DFT results

Task: estimate the PET-OMat-S (machine-learned potential) result for Ge1 Sn1 (space group P63mc, hexagonal) (uniaxial strain ε = +0.8% along [11-20]).
Answer: V/N 30 Å^3/atom

Task: estimate the DFT (PBEsol) result for Co1 Ge2 Ni3 Si2 (space group Pmm2, orthorhombic) (uniaxial strain ε = -2.4% along [010]).
Answer: D(E) averaged from about 0.4 eV below to about 0.4 eV above EF 0.386 states/eV per atom, E_strain 0.521 meV per atom and stress along the uniaxial loading direction (positive for tension) -0.163 GPa

Task: estimate the DFT (PBE) result for Cu1 Sb1 Se2 (space group P3m1, trigonal).
Answer: formation enthalpy 0.0 eV per atom
Measurements on Cu1 Sb1 Se2 (Pnma) find a formation enthalpy of -98.4 kJ/mol, or -0.255 eV per atom (at 298 K, by electromotive force measurements).

Task: estimate the DFT (r2SCAN) result for Se1 Te3 Zr2 (space group P3m1, trigonal) (remark: doubtful: it includes the strain energy of another functional's geometry).
Answer: formation enthalpy -1.1 eV per atom

Task: estimate the GW (G0W0@PBE) result for K2 Nb1 O6 Ta1 (space group Fm-3m, cubic).
Answer: calculated Eg 2.7 eV
Experiment gives KTa0.5Nb0.5O3 (alloy) a band gap of 3.6 eV.

Task: estimate the DFT (PBE) result for Fe1 Pd2 Pt3 (space group Pmmm, orthorhombic).
Answer: maximum site-projected spin moment 3.096 μ_B

Task: estimate the GFN1-xTB (tight binding) result for Al4 As2 N1 P1 (space group P-42m, tetragonal).
Answer: arithmetic mean of the Voigt and Reuss shear moduli 29.12 GPa, E_Hill 77.06 GPa, elastic stiffness constant C11 103.3 GPa, elastic stiffness constant C12 59.08 GPa, elastic stiffness constant C13 56.90 GPa and elastic stiffness constant C33 100.9 GPa

Q: What does DFT-LDA give for S7 Se1 Sn1 W3 (space group P3m1, trigonal) (using the W3VS7Se cell parameters)?
A: The D(E) averaged from about 0.4 eV below to about 0.4 eV above EF is 0.138 states/eV per atom.

Task: estimate the DFT-LDA result for Ni4Hg3Si3 (space group Pm).
Answer: formation enthalpy -0.2 eV per atom

Task: estimate the DFT (PBE) result for C4 Ta1 Ti1 V2 (space group P2/c, monoclinic) (+1.5% biaxial strain parallel to (100), zero out-of-plane strain).
Answer: D(E) averaged from about 0.4 eV below to about 0.4 eV above EF 0.451 states/eV per atom and average in-plane normal stress (+ tensile, − compressive) 9.930 GPa

Q: What does PET-MAD-S 1.6 (machine-learned potential) give for ScZrH4 (space group R-3m)?
A: The V/N is 9 Å^3/atom.

Q: What does DFT (PBEsol) give for Re1 W3 (space group P2/m, monoclinic)?
A: The formation enthalpy is 0.1 eV per atom.

Task: estimate the GW (G0W0@PBE) result for naquite (FeSi) (+1% isotropic strain within the (111) plane) (remark: doubtful: the step to a band edge, which was taken from another method's bands, may not hold here).
Answer: calculated Eg 0.2 eV
As measured, unstrained FeSi (P213) has a band gap of 0.06 eV (electrical transport).

Task: estimate the DFT (r2SCAN) result for NaBiTi2O6 (space group R3) (+1.6% uniaxial strain along [0001]).
Answer: a 5.450 Å, lattice constant c 13.86 Å, mass density 5.919 g cm⁻³, mean nearest-neighbour distance 1.961 Å, minimum first-shell distance around Na 2.452 Å and longest Na–neighbour distance in the first coordination sphere 2.493 Å
Experiment gives unstrained Na0.5Bi0.5TiO3 (alloy, rhombohedral perovskite, R3c) a density of 6.01 g/cm³ (ceramic, X-ray density, powder XRD Rietveld).

Q: What does DFT-LDA give for CuZr2 (space group I4/mmm)?
A: The V/N is 18 Å^3/atom.
Experimentally, CuZr2 (I4/mmm) has a volume of 19.33 Å³/atom (diffraction).

Q: What does DFT (PBE) give for In2Ga2SbP3 (space group Cmm2) (+1.8% shear strain between [100] and [010])?
A: The E_strain is 0.570 meV per atom and the tangential stress is 0.400 GPa.

Q: What does DFT (r2SCAN) give for C1 Hf1 N1 W1 (space group Pmn21, orthorhombic) (remark: doubtful: it includes the strain energy of another functional's geometry)?
A: The formation enthalpy is -0.6 eV per atom.

Task: estimate the AM05 result for CoRuTa4 (space group P4/mmm).
Answer: net magnetization 0.0 μ_B/atom

Q: What does LDA (VWN) give for H2ZrMoO6 (space group R-3)?
A: The calculated minimum direct band gap is 1.885 eV.

Q: What does PET-MAD-S 1.6 (machine-learned potential) give for C1 N3 Nb2 Sc2 (space group R-3m, rhombohedral) (-3% isotropic strain within the (0001) plane)?
A: The V/N is 11 Å^3/atom.

Task: estimate the DFT (r2SCAN) result for Ga1 N6 Sc4 Y1 (space group Cm, monoclinic).
Answer: me* 0.28 m0

Task: estimate the DFT-LDA result for S8 Ti1 Zr3 (space group Pmm2, orthorhombic).
Answer: formation enthalpy -1.4 eV per atom

Task: estimate the GW (G0W0@PBE) result for Sc2 Se2 Te1 (space group I-4m2, tetragonal) (remark: doubtful: the step to a band edge, which was taken from another method's bands, may not hold here).
Answer: calculated minimum direct band gap 1.231 eV

Q: What does DFT (PBE) give for Cr3Mn3P2 (space group C2)?
A: The maximum site-projected spin moment is 1.560 μ_B.